Calculated properties

Q: What does r2SCAN give for Ga₃As₂Sb (No. 157)?
A: The lattice constant a is 7.108 Å, the lattice constant c is 6.771 Å, the density is 5.388 g/cm³ and the mean distance to the nearest neighbour is 2.483 Å.

Task: estimate the PBE+U result for KAgCrO₃ (No. 63).
Answer: lattice constant a 6.101 Å, lattice constant b 11.00 Å and lattice constant c 5.505 Å

Task: estimate the r2SCAN result for TiS (No. 187).
Answer: lattice constant a 3.267 Å, lattice constant c 3.216 Å, density 4.465 g/cm³, mean distance to the nearest neighbour 2.479 Å, shortest distance from S to its first shell of neighbours 2.479 Å and longest distance from S to its first shell of neighbours 2.479 Å
Experimentally, it has a = 3.287, c = 3.21 Å (powder). Experimentally, TiS (rhombohedral, high temperature form) has a density of 4.5 g/cm³.

Q: What does r2SCAN give for La₄PtSe₃ (No. 65) (-1% strain applied along the [010] axis)?
A: The lattice constant a is 8.738 Å, the lattice constant b is 12.29 Å, the lattice constant c is 4.244 Å, the density is 7.199 g/cm³, the mean distance to the nearest neighbour is 3.010 Å and the shortest distance from Se to its first shell of neighbours is 3.045 Å.

Q: What does r2SCAN give for Cd₂Zn₃Ga₃ (No. 155) ((0001) biaxial strain, ε = +3%)?
A: The lattice constant a is 7.445 Å, the lattice constant c is 8.927 Å, the density is 7.327 g/cm³, the mean distance to the nearest neighbour is 2.679 Å, the shortest distance from Ga to its first shell of neighbours is 2.614 Å and the longest distance from Ga to its first shell of neighbours is 3.230 Å.

Q: What does r2SCAN give for AgInGa₅ (No. 123) ((110) biaxial strain, ε = +2.4%)?
A: The lattice constant a is 4.057 Å, the lattice constant c is 8.507 Å, the density is 6.790 g/cm³, the mean distance to the nearest neighbour is 2.807 Å, the shortest distance from Ag to its first shell of neighbours is 2.778 Å and the longest distance from Ag to its first shell of neighbours is 2.956 Å.

Task: estimate the r2SCAN result for Be₂Zn₃S₅ (No. 160) (under an applied pressure of 10 GPa).
Answer: lattice constant a 3.540 Å, lattice constant c 43.94 Å, density 3.911 g/cm³, mean distance to the nearest neighbour 2.142 Å, shortest distance from Zn to its first shell of neighbours 2.225 Å and longest distance from Zn to its first shell of neighbours 2.245 Å

Task: estimate the r2SCAN result for BaO4 (C2/c).
Answer: lattice constant a 4.936 Å, lattice constant b 8.423 Å, lattice constant c 6.744 Å, density 4.774 g/cm³, mean distance to the nearest neighbour 1.615 Å and β of the conventional cell 92.57 °

Task: estimate the r2SCAN result for Cr3Si-type Ti₃Pt.
Answer: lattice constant a 5.025 Å, density 8.862 g/cm³, mean distance to the nearest neighbour 2.587 Å, shortest distance from Ti to its first shell of neighbours 2.513 Å and longest distance from Ti to its first shell of neighbours 3.077 Å
In experiments on Ti3Pt (Pm-3n), a = 5.032 Å (A15).

Task: estimate the r2SCAN+D3(BJ) result for C₂₆H₁₂Br₄FeO₂S₁₂ (No. 15) ((001) biaxial strain, ε = -1%).
Answer: lattice constant a 39.17 Å, lattice constant b 6.841 Å, lattice constant c 13.12 Å, density 2.177 g/cm³, mean distance to the nearest neighbour 1.402 Å and shortest distance from H to its first shell of neighbours 1.079 Å
In the lab, C26H12Br4FeO2S12 (C2/c) shows a = 39.69, b = 7.01, c = 13.14 Å (296.1 K, X-ray diffraction, on the paper's own axes).

Task: estimate the r2SCAN result for CaCoIn (No. 62) (under an applied pressure of 1 GPa).
Answer: lattice constant a 7.171 Å, lattice constant b 4.274 Å, lattice constant c 7.967 Å, density 5.817 g/cm³, mean distance to the nearest neighbour 2.764 Å and shortest distance from Ca to its first shell of neighbours 2.998 Å

Q: What does HSE06 give for BaYSe2F (P4/mmm)?
A: The lattice constant a is 5.576 Å, the lattice constant c is 4.348 Å, the density is 4.952 g/cm³ and the mean distance to the nearest neighbour is 2.692 Å.

Task: estimate the HSE06 result for Mg2HgZnSe3S (Cm) (at 4.5 GPa).
Answer: lattice constant a 8.146 Å, lattice constant b 8.181 Å, lattice constant c 6.953 Å, density 5.146 g/cm³, mean distance to the nearest neighbour 2.400 Å and shortest distance from Se to its first shell of neighbours 2.416 Å

Task: estimate the r2SCAN result for ordered Si₀.₅Ge₀.₃₇₅Sn₀.₁₂₅ (No. 38) (under an applied pressure of 1 GPa).
Answer: lattice constant a 3.981 Å, lattice constant b 7.996 Å, lattice constant c 11.29 Å, density 4.148 g/cm³ and mean distance to the nearest neighbour 2.415 Å

Q: What does r2SCAN give for Cs₂Hg₂Br₂I₃Cl (No. 6) (+1.6% strain applied along the [001] axis)?
A: The lattice constant a is 8.080 Å, the lattice constant b is 6.776 Å, the lattice constant c is 8.880 Å, the density is 4.491 g/cm³, the mean distance to the nearest neighbour is 2.825 Å and the shortest distance from I to its first shell of neighbours is 2.745 Å.

Task: estimate the r2SCAN result for Tl2RuCl2Br4 (C2/m) (-2.25% biaxial strain in the (010) plane).
Answer: lattice constant a 11.69 Å, lattice constant b 7.611 Å, lattice constant c 7.378 Å, density 5.825 g/cm³, mean distance to the nearest neighbour 2.620 Å and shortest distance from Ru to its first shell of neighbours 2.290 Å

Q: What does r2SCAN give for TlAt (Fm-3m)?
A: The lattice constant a is 7.162 Å, the density is 7.492 g/cm³ and the mean distance to the nearest neighbour is 3.581 Å.

Task: estimate the r2SCAN result for Ge₃Sn₈C (No. 156) ((0001) biaxial strain, ε = -3%).
Answer: lattice constant a 4.192 Å, lattice constant c 21.73 Å, density 5.921 g/cm³, mean distance to the nearest neighbour 2.526 Å, shortest distance from Sn to its first shell of neighbours 2.486 Å and longest distance from Sn to its first shell of neighbours 2.830 Å

Q: What does r2SCAN give for Ga₂SeSTe (No. 9)?
A: The lattice constant a is 10.25 Å, the lattice constant b is 10.20 Å, the lattice constant c is 7.212 Å, the density is 4.564 g/cm³, the mean distance to the nearest neighbour is 2.387 Å and the β of the conventional cell is 133.2 °.

Task: estimate the r2SCAN result for La3BiSe2 (P-3m1) (+1.5% biaxial strain in the (0001) plane).
Answer: lattice constant a 4.525 Å, lattice constant c 10.66 Å, density 6.884 g/cm³, mean distance to the nearest neighbour 3.134 Å, shortest distance from Bi to its first shell of neighbours 3.269 Å and longest distance from Bi to its first shell of neighbours 3.269 Å

Task: estimate the HSE06 result for rock-salt CdS (under an applied pressure of 2.5 GPa).
Answer: lattice constant a 5.407 Å, density 6.072 g/cm³, mean distance to the nearest neighbour 2.703 Å, shortest distance from Cd to its first shell of neighbours 2.703 Å, longest distance from Cd to its first shell of neighbours 2.703 Å and change in volume -2.838 %
When CdS (Fm-3m) at ambient pressure is measured, a = 5.464 Å (powder). When CdS (hexagonal, P63mc) at ambient pressure is measured, the density is 4.82 g/cm³ (298 K).

Q: What does r2SCAN give for BaCu₂InSe₃S (No. 8)?
A: The lattice constant a is 8.538 Å, the lattice constant b is 9.627 Å, the lattice constant c is 6.395 Å, the density is 5.463 g/cm³, the mean distance to the nearest neighbour is 2.552 Å and the β of the conventional cell is 131.4 °.

Q: What does r2SCAN give for VPd₆In (No. 123)?
A: The lattice constant a is 3.926 Å, the lattice constant c is 7.906 Å, the density is 10.96 g/cm³, the mean distance to the nearest neighbour is 2.734 Å, the shortest distance from In to its first shell of neighbours is 2.776 Å and the longest distance from In to its first shell of neighbours is 2.853 Å.

Q: What does r2SCAN give for Cu₂Al₃ (No. 164) (+0.8% strain applied along the [1-100] axis)?
A: The lattice constant a is 4.119 Å, the lattice constant c is 4.987 Å, the density is 4.743 g/cm³, the mean distance to the nearest neighbour is 2.456 Å, the shortest distance from Al to its first shell of neighbours is 2.445 Å and the longest distance from Al to its first shell of neighbours is 2.972 Å.
Experimentally, unstrained Cu2Al3 (τ3, P-3m1) has a = 4.106, c = 5.094 Å.

Task: estimate the r2SCAN result for LaRu₂In₂B (No. 123).
Answer: lattice constant a 4.310 Å, lattice constant c 6.060 Å, density 8.578 g/cm³ and mean distance to the nearest neighbour 2.480 Å

Q: What does r2SCAN give for ordered Ta₀.₃Nb₀.₇ (No. 12)?
A: The lattice constant a is 13.64 Å, the lattice constant b is 4.666 Å, the lattice constant c is 5.721 Å, the density is 11.00 g/cm³, the mean distance to the nearest neighbour is 2.847 Å and the β of the conventional cell is 98.30 °.

Q: What does r2SCAN give for Sc3TiPd4 (I4/mmm) (+1% biaxial strain in the (001) plane)?
A: The lattice constant a is 4.675 Å, the lattice constant c is 12.86 Å, the density is 7.190 g/cm³, the mean distance to the nearest neighbour is 2.810 Å, the shortest distance from Pd to its first shell of neighbours is 2.793 Å and the longest distance from Pd to its first shell of neighbours is 3.373 Å.

Task: estimate the r2SCAN result for PdPtOCl₂ (No. 15).
Answer: lattice constant a 9.094 Å, lattice constant b 9.145 Å, lattice constant c 6.640 Å, density 6.312 g/cm³, mean distance to the nearest neighbour 2.144 Å and β of the conventional cell 132.3 °

Task: estimate the r2SCAN result for ordered Co₃Si₀.₅Ge₁.₅ (No. 8) (-1.2% strain applied along the [001] axis).
Answer: lattice constant a 11.66 Å, lattice constant b 3.839 Å, lattice constant c 6.549 Å, density 8.213 g/cm³, mean distance to the nearest neighbour 2.286 Å and shortest distance from Si to its first shell of neighbours 2.240 Å

Task: estimate the HSE06 result for RbZnAuTe₂ (No. 67).
Answer: lattice constant a 6.594 Å, lattice constant b 14.56 Å, lattice constant c 7.168 Å, density 5.818 g/cm³, mean distance to the nearest neighbour 2.882 Å and shortest distance from Au to its first shell of neighbours 2.593 Å

Task: estimate the r2SCAN result for MoAlO₂ (No. 166) (under an applied pressure of 8 GPa).
Answer: lattice constant a 2.749 Å, lattice constant c 19.47 Å, density 6.057 g/cm³, mean distance to the nearest neighbour 1.926 Å, shortest distance from Al to its first shell of neighbours 1.867 Å and longest distance from Al to its first shell of neighbours 1.867 Å

Task: estimate the r2SCAN result for Nb₃Al₂ (No. 127) (under an applied pressure of 5 GPa).
Answer: lattice constant a 6.930 Å, lattice constant c 3.454 Å, density 6.661 g/cm³, mean distance to the nearest neighbour 2.576 Å, shortest distance from Al to its first shell of neighbours 2.461 Å and longest distance from Al to its first shell of neighbours 2.737 Å